InSc2N3 (space group I4/mmm) by PBEsol -> bulk modulus B 199 GPa
ordered Zr0.25Hf0.75O2 (space group Pmmm) by HSE06@PBE -> calculated energy gap 5.65 eV
ordered TiSi0.25Ge0.75 (space group Cm) by PBE -> average DOS within approximately ±0.2 eV of the Fermi level 0.846 states/eV per atom
ordered In0.5Ga0.5N (space group P3m1) by rev-vdW-DF2 -> volume 13.7 Å^3/atom
TaBiPb2O6 (space group P4/mmm) by PBE -> lattice constant a 4.274 Å, c-axis lattice parameter 8.579 Å, crystallographic density Dx 9.540 g/cc, nearest-neighbor distance averaged over all atoms 2.246 Å, minimum first-shell distance around Bi 2.137 Å, longest Bi–X distance (X = first-shell neighbor) 2.352 Å
Bi2Zn2Li3 (space group C2/m) by PBEsol -> mean bond length between the Zn site and its 5 nearest neighbours 2.738 Å
ZrMoN2 (space group R-3m) by WC -> average DOS within approximately ±0.2 eV of the Fermi level 0.527 states/eV per atom, mean carrier speed at the Fermi energy 4.874 10⁵ m/s
GeBiSb3Te7 (space group P3m1), biaxial ε∥ = -3.6%, (0001) plane by rev-vdW-DF2 -> volume 31.0 Å^3/atom
HfSrCO (space group R3m) by HSE06@PBE -> calculated minimum direct band gap 1.847 eV
ordered In0.5Ga0.25Al0.25N (space group Aem2) by PBE -> E − E(I-4 ordering) 8.337 meV per atom
Ti2Si3C5 (space group P3m1) by PBE0 -> calculated energy gap 2.62 eV
Co2Sb2O7 pyrochlore by PBE+U -> magnetic moment per atom 0.00 μB/atom
CdCaO2 (space group P4/mmm), biaxial ε∥ = +3.6%, (001) plane by PBE -> lowest zone-center optical phonon frequency (negative if imaginary) 104.1 cm⁻¹
NiPdMnGe (space group F-43m) by PBEsol -> enthalpy of formation -0.20 eV per atom
10H-zinc monosulfide, biaxial ε∥ = -3%, (10-10) plane by PET-OMat-S (machine-learned potential) -> volume 19.5 Å^3/atom; vs measured: unstrained ZnS (10-layer polytype, P63mc): volume = 19.76 Å³/atom (diffraction)
ordered W0.75Mo0.25S2 (space group P-6m2) by HSE03 -> calculated minimum direct band gap 1.803 eV; vs measured: W0.75Mo0.25S2 (alloy, P63/mmc): optical gap = 1.9 eV (1 layer, reflectance contrast at room temperature)
spinel magnesium thioaluminate by PBEsol -> crystallographic density Dx 2.622 g/cc, nearest-neighbor distance averaged over all atoms 2.413 Å, lattice constant a 10.15 Å, mean bond length between the Mg site and its 4 nearest neighbours 2.408 Å
K2CrO4 (space group Cmcm) by PBEsol -> lowest zone-center optical phonon frequency (negative if imaginary) -40.76 cm⁻¹
ordered Zr0.5Ti0.5NbN2 (space group C2/m), -1% [100] uniaxial strain by PBEsol -> calculated energy gap 0.00 eV
Nb2Ta3C5 (space group R3m) by PBEsol -> crystallographic density Dx 9.996 g/cc, nearest-neighbor distance averaged over all atoms 2.098 Å, lattice constant a 3.612 Å, c-axis lattice parameter 34.79 Å, mean bond length between the Ta site and its 4 nearest neighbours 2.103 Å
ZnGeO2 (space group C2/m), 4.5 GPa by rev-vdW-DF2 -> volume 11.4 Å^3/atom
Sn2PbBaO6 (space group Amm2) by MACE-MPA-0+D3(BJ) (machine-learned potential) -> lowest zone-center optical phonon frequency (negative if imaginary) -39.69 cm⁻¹
columbite-type calcium metaniobate, biaxial ε∥ = +0.75%, (001) plane by PET-MAD-S 1.6+D3(BJ) (machine-learned potential) -> strain energy per atom 0.730 meV per atom, mean biaxial stress (tension positive) 1.220 GPa
BiKO2 (space group R-3m), constrained to the RbBiO2 lattice by r2SCAN+SOC -> hole effective mass (harmonic mean over directions) 2.574 m₀
AlGaInP3 (space group Imm2), biaxial ε∥ = +2%, (001) plane by PBEsol (remark: without LO-TO splitting) -> maximum zone-center phonon frequency (no LO-TO splitting) 410 cm⁻¹
TiMoN2 (space group P-6m2) by PBEsol -> volume 9.5 Å^3/atom
Ge3C (space group P6_3mc) by PBE -> bulk modulus B 83 GPa
hexagonal lanthanum sesquioxide, biaxially strained by +2.25% in the (0001) plane, cell otherwise fixed by PBEsol -> ε(0) 35.6; vs measured: unstrained La2O3 (P-3m1): static permittivity = 30 (approximate value)
Ru3Co2 (space group P-3m1) by PBE -> magnetic moment per atom 0.52 μB/atom
ordered W0.25Mo0.75N (space group P-6m2) by PBEsol -> D(EF) 0.340 states/eV per atom, shear modulus (VRH average) 239.2 GPa, Young's modulus (Voigt–Reuss–Hill average) 594.4 GPa, second-order elastic constant C11 668.3 GPa, second-order elastic constant C12 224.6 GPa, second-order elastic constant C13 220.8 GPa
MgZnO2 (space group R3m) by PBE0@PBE -> calculated minimum direct band gap 4.186 eV; vs measured: MgZnO2 (alloy, P63mc): band gap = 4.5 eV (film)
Ga6N5P (space group P3m1) by PBEsol -> bulk modulus B 156 GPa